First-principles data

At the r2SCAN level, Mn4S8V (No. 216) shows a maximum local magnetic moment of 3.63 μ_B, a μ_0M_s of 0.80 T, an absolute spin polarisation at the Fermi level of 100 % and an energy of the lowest non-ferromagnetic order relative to the ferromagnetic state of 56 meV per magnetic atom.
According to r²SCAN+rVV10, MnSe8Ta3 (No. 44) has a maximum local magnetic moment of 2.93 μ_B and an absolute spin polarisation at the Fermi level of 0.0 %.
At the r2SCAN level, LuMnNi4 (No. 186) shows a maximum local magnetic moment of 4.06 μ_B, a μ_0M_s of 0.85 T, an absolute spin polarisation at the Fermi level of 56 % and an energy of the lowest non-ferromagnetic order relative to the ferromagnetic state of 30 meV per magnetic atom.
According to r²SCAN+rVV10, CrF6LiV (No. 163) has a maximum local magnetic moment of 2.58 μ_B, a μ_0M_s of 0.74 T and an energy of the lowest non-ferromagnetic order relative to the ferromagnetic state of 13 meV per magnetic atom.
According to r²SCAN+U, K4Mn5Ni3O18 (No. 1) (remark: the magnetic order is undecided) has a maximum local magnetic moment of 2.50 μ_B, a μ_0M_s of 0.09 T and an energy of the lowest non-ferromagnetic order relative to the ferromagnetic state of -12 meV per magnetic atom.
At the PBE level, Ge2MnNiTh (No. 119) shows a maximum local magnetic moment of 2.97 μ_B, a μ_0M_s of 0.46 T, an absolute spin polarisation at the Fermi level of 31 % and an energy of the lowest non-ferromagnetic order relative to the ferromagnetic state of 44 meV per magnetic atom.
At the r2SCAN level, F4LiMo (No. 65) shows a maximum local magnetic moment of 1.19 μ_B, a μ_0M_s of 0.00 T and an energy of the lowest non-ferromagnetic order relative to the ferromagnetic state of -155 meV per magnetic atom.
According to PBE, EuNi2Ge2 (I4/mmm) has a maximum local magnetic moment of 6.65 μ_B, a μ_0M_s of 0.00 T, an absolute spin polarisation at the Fermi level of 0.0 % and an energy of the lowest non-ferromagnetic order relative to the ferromagnetic state of -10 meV per magnetic atom.
At the PBE level, CrMn (No. 221) shows a maximum local magnetic moment of 0.60 μ_B, a μ_0M_s of 0.21 T and an absolute spin polarisation at the Fermi level of 21 %.
According to r2SCAN, CrO7V2 (No. 5) has a maximum local magnetic moment of 1.61 μ_B, a μ_0M_s of 0.18 T, an absolute spin polarisation at the Fermi level of 100 % and an energy of the lowest non-ferromagnetic order relative to the ferromagnetic state of 10 meV per magnetic atom.
According to LDA, Co2Ga2Ir (No. 123) (remark: the magnetic order is undecided) has a maximum local magnetic moment of 1.61 μ_B, a μ_0M_s of 0.32 T, an absolute spin polarisation at the Fermi level of 58 % and an energy of the lowest non-ferromagnetic order relative to the ferromagnetic state of 0.0 meV per magnetic atom.
According to PBE, hexagonal cesium trichlorovanadate(II) has a maximum local magnetic moment of 2.27 μ_B, a μ_0M_s of 0.00 T and an energy of the lowest non-ferromagnetic order relative to the ferromagnetic state of -197 meV per magnetic atom. When it is measured, the ordered moment is 1.97 μB (for V, neutron diffraction).
At the r²SCAN+U level, molybdenum(III) chloride (No. 162) shows a maximum local magnetic moment of 2.17 μ_B, a μ_0M_s of 0.00 T and an energy of the lowest non-ferromagnetic order relative to the ferromagnetic state of -1.7 meV per magnetic atom.
At the r2SCAN level, Fe3O8Pb2 (No. 12) shows a maximum local magnetic moment of 3.74 μ_B and an absolute spin polarisation at the Fermi level of 56 %.
According to r2SCAN, K2CuF5 (Pnma) has a maximum local magnetic moment of 1.15 μ_B, a μ_0M_s of 0.00 T and an energy of the lowest non-ferromagnetic order relative to the ferromagnetic state of -99 meV per magnetic atom.
According to r²SCAN+U+rVV10, LiMnO2 (Pnnm) has a maximum local magnetic moment of 3.30 μ_B, a μ_0M_s of 0.00 T and an energy of the lowest non-ferromagnetic order relative to the ferromagnetic state of -49.3 meV per magnetic atom. As measured, LiMnO2 (Pmmn) has an ordered moment of 3.69 μB (for Mn, at 11 K, by neutron diffraction, on a powder).
According to r2SCAN, K2MnCrF6 (I4/mmm) has a maximum local magnetic moment of 4.15 μ_B, a μ_0M_s of 0.32 T and an energy of the lowest non-ferromagnetic order relative to the ferromagnetic state of -18 meV per magnetic atom.
At the r²SCAN+rVV10 level, BaBi2Mn2 (No. 139) shows a maximum local magnetic moment of 4.25 μ_B, a μ_0M_s of 0.00 T and an energy of the lowest non-ferromagnetic order relative to the ferromagnetic state of -260 meV per magnetic atom. Experimentally, it has an ordered moment of 3.83 μB (ThCr2Si2-type, single crystal, for Mn, 4 K, single-crystal neutron diffraction).
At the r²SCAN+rVV10 level, Cl3NbRb (No. 194) shows a maximum local magnetic moment of 1.46 μ_B and a μ_0M_s of 0.00 T.
According to r²SCAN+rVV10, ClEuF6P (No. 129) (remark: the magnetic order is undecided) has a maximum local magnetic moment of 6.82 μ_B, a μ_0M_s of 0.64 T and an energy of the lowest non-ferromagnetic order relative to the ferromagnetic state of 0.0 meV per magnetic atom.
According to r²SCAN+U, MnPtO4 (I41md) has a maximum local magnetic moment of 2.54 μ_B, a μ_0M_s of 0.00 T and an energy of the lowest non-ferromagnetic order relative to the ferromagnetic state of -18 meV per magnetic atom.
At the r2SCAN level, BaPbCu4O6 (C2221) shows a maximum local magnetic moment of 0.58 μ_B, a μ_0M_s of 0.00 T and an energy of the lowest non-ferromagnetic order relative to the ferromagnetic state of -79 meV per magnetic atom.
At the r2SCAN level, Ba5BiNi5 (No. 187) shows a maximum local magnetic moment of 0.48 μ_B, a μ_0M_s of 0.06 T, an absolute spin polarisation at the Fermi level of 13 % and an energy of the lowest non-ferromagnetic order relative to the ferromagnetic state of 0.0 meV per magnetic atom.
At the r²SCAN+rVV10 level, Cs3FeO3 (No. 38) shows a maximum local magnetic moment of 2.26 μ_B and a μ_0M_s of 0.00 T.
According to r²SCAN+U, F8Mn3 (No. 12) has a maximum local magnetic moment of 4.18 μ_B and a μ_0M_s of 0.00 T.
According to r²SCAN+U, FeO6SbY (No. 149) (remark: the magnetic order is undecided) has a maximum local magnetic moment of 3.38 μ_B, a μ_0M_s of 0.42 T and an energy of the lowest non-ferromagnetic order relative to the ferromagnetic state of 1 meV per magnetic atom.
According to r2SCAN, B2FeIr4Sc2Si (No. 127) has a maximum local magnetic moment of 0.47 μ_B, a μ_0M_s of 0.00 T, an absolute spin polarisation at the Fermi level of 0.0 % and an energy of the lowest non-ferromagnetic order relative to the ferromagnetic state of -4 meV per magnetic atom.
According to r2SCAN, Ca4Ga3 (No. 123) has a maximum local magnetic moment of 0.32 μ_B, a μ_0M_s of 0.06 T, an absolute spin polarisation at the Fermi level of 51 % and an energy of the lowest non-ferromagnetic order relative to the ferromagnetic state of 28 meV per magnetic atom.
At the r²SCAN+U+rVV10 level, FeRuCl6 (P312) shows a maximum local magnetic moment of 4.00 μ_B, a μ_0M_s of 0.00 T and an energy of the lowest non-ferromagnetic order relative to the ferromagnetic state of -9 meV per magnetic atom.
At the r²SCAN+rVV10 level, tetragonal BiCoO3 (P4mm) shows a maximum local magnetic moment of 2.62 μ_B, a μ_0M_s of 0.00 T and an energy of the lowest non-ferromagnetic order relative to the ferromagnetic state of -205 meV per magnetic atom. In the lab, it shows an ordered moment of 2.93 μB (tetragonal, for Co, 300 K).
At the r²SCAN+U level, NaCrZrF7 (C2/m) (remark: the magnetic order is undecided) shows a maximum local magnetic moment of 3.17 μ_B, a μ_0M_s of 0.00 T and an energy of the lowest non-ferromagnetic order relative to the ferromagnetic state of 0.0 meV per magnetic atom.
At the r²SCAN+rVV10 level, Fe2HgSe4 (No. 82) shows a maximum local magnetic moment of 3.43 μ_B, a μ_0M_s of 0.00 T and an energy of the lowest non-ferromagnetic order relative to the ferromagnetic state of -483 meV per magnetic atom.